crystal & symmetry & system & theory & remark & result & experimental value \\
\hline
HfSnS$_2$Se$_2$ & P-3m1, #164 & - & GLLB-SC & - & directional harmonic mean hole mass ⟨1/m$_h$*⟩⁻¹ 0.379 m₀ & - \\
InB$_7$P$_6$As$_2$ & P3m1, #156 & under biaxial strain of -0.8% in the (0001) plane & LDA & - & near-Fermi-level density of states (DOS, window half-width ≈ 0.4 eV) 0.111 states/eV per atom & - \\
InBi$_4$Se$_7$ & P-3m1, #164 & - & optB86b-vdW & doubtful: it includes the strain energy of another functional's geometry & heat of formation -0.39 eV per atom & - \\
SrScAg$_2$Ga$_2$ & P-3m1, #164 & +0.75% [0001] uniaxial strain & r²SCAN & - & mean lateral strain ε$_{lat}$ -0.082 % & - \\
NbFe$_2$Ni$_5$ & I4/mmm, #139 & - & rev-vdW-DF2 & - & near-Fermi-level density of states (DOS, window half-width ≈ 0.2 eV) 0.889 states/eV per atom; spin polarization near the Fermi level -63.10 %; largest local spin magnetic moment μ$_{spin}$ 2.234 μ_B & - \\
SnHg$_3$S$_4$ & P-43m, #215 & under biaxial strain of -1% in the (001) plane & r²SCAN & - & strain-induced change in total energy 0.519 meV per atom; average in-plane stress (tensile positive) -0.300 GPa & - \\
EuSe$_2$ & P4/nmm, #129 & - & PBEsol+SOC & - & total magnetic moment per atom 2.10 μB per atom & EuSe2 (tetragonal, I4/mcm): saturation moment per atom = 2.333 μB (single crystal, in a saturating field, 2 K, isothermal magnetisation) \\
Cu$_4$Zn$_2$SiGeS$_8$ & C2, #5 & +3% [010] uniaxial strain & BEEF-vdW & - & directional harmonic mean hole mass ⟨1/m$_h$*⟩⁻¹ 0.778 m₀ & - \\
TiMo$_5$ & Cmmm, #65 & in the unit cell of HfMo$_5$ & PBEsol & - & θ$_D$ from the mean sound velocity 428.5 K & - \\
TaN & P6$_3$/mmc, #194 & - & LAK & - & near-Fermi-level density of states (DOS, window half-width ≈ 0.2 eV) 0.134 states/eV per atom & - \\
Hg$_3$Zn$_2$S$_5$ & R3m, #160 & under biaxial strain of +1% in the (11-20) plane & MACE-MPA-0+D3(BJ) (machine-learned potential) & - & atomic volume 23.5 Å3/atom & - \\
In$_5$AlP$_4$As$_2$ & P3m1, #156 & - & MS0 & - & calculated band-gap energy 0.68 eV & - \\